First-principles data

compound, space group, system, functional, remark, result, expt.
C6H14Cl2N2O2Zn, P-1, at p = 3 GPa, HSE06+D3(BJ), -, calculated band gap 5.6 eV, -
Ta4Ti5, I4/mmm, -, SG4, -, volume 17 A^3/atom, -
BaSrZr2O6, Pmm2, -, GGA-PBEsol, -, formation enthalpy -3.4 eV per atom, -
Pd4Ag2ZnCd, P4/mmm, -, rMS-RPBEl, -, electronic density of states near the Fermi level (within about 0.2 eV) 0.270 states/eV per atom, -
Sr2Ni3O5, Immm, -, GGA-PBEsol, -, magnetization M 0.3 μB/atom, -
Y3FeGa5, P-62m, -, PBEsol+DMFT, -, calculated band gap 0.0 eV, -
MgFeCl6, R-3, magnetic moments reversed on every other (10-10) plane, SOGGA, doubtful: it includes the strain energy of another functional's geometry, total energy with respect to the ferromagnetically initialised solution 15.73 meV per Fe atom, -
ZrGe2, P6222, -, r2SCAN+SOC, -, volume 18 A^3/atom, ZrGe2 (Cmcm): volume = 17.78 Å³/atom (diffraction)